DFT-LDA gives nickel disilicide (NiSi₂) in Fm3̄m (+5.4% shear strain between [001] and [110]) a calculated electronic band gap of 0.0 eV.
GW (G0W0@LDA) predicts that ordered WS₁.₅Se₀.₅ in P3m1 (+3% uniaxial strain along [11-20]) (remark: doubtful) has a calculated electronic band gap of 1.2 eV.
HSE06 hybrid DFT gives wurtzite boron nitride a calculated electronic band gap of 6.6 eV. Measurements on BN (h-BN, P63/mmc) find a band gap of 6.1 eV.
DFT-LDA gives Ga₅N₆Y in C2/m a calculated electronic band gap of 1.0 eV.
DFT-LDA predicts that BiSb5Te6 in P3m1 (+0.5% uniaxial strain along [11-20]) has a calculated electronic band gap of 0.0 eV.
DFT-LDA gives indium monotelluride (InTe) in P6₃/mmc (-1.2% biaxial strain in the (0001) plane) a calculated electronic band gap of 0.2 eV. In the lab, InTe (P63/mmc) shows a band gap of 2.1 eV (film, 1 layer, scanning tunnelling spectroscopy).
GW (G0W0@PBEsol) predicts that Al₃As₄B in P4̄3m has a calculated electronic band gap of 1.0 eV.
GGA-PBE gives Cs₂F₃Rb in I4/mmm (+2.4% biaxial strain in the (110) plane, other dimensions held) a calculated electronic band gap of 5.0 eV.
WC gives Bi₂Ge₂SeTe₄ in Cm (+3% biaxial strain in the (001) plane, other dimensions held) (remark: doubtful: the k-points may have missed a band edge, or a crossing of bands) a calculated electronic band gap of 0.2 eV.
HSE06@PBE predicts that BaCl₆Cs₂Pb in P4/mmm has a calculated electronic band gap of 3.6 eV.
SCAN predicts that lithium scandate (LiScO₂) in R3̄m has a calculated electronic band gap of 4.4 eV.
DFT-LDA gives germanium monotelluride (GeTe) in Pnma a calculated electronic band gap of 0.6 eV. As measured, GeTe (R3m) has an optical gap of 0.8 eV (crystalline, approximate absorption edge, probably Burstein-shifted above the true gap).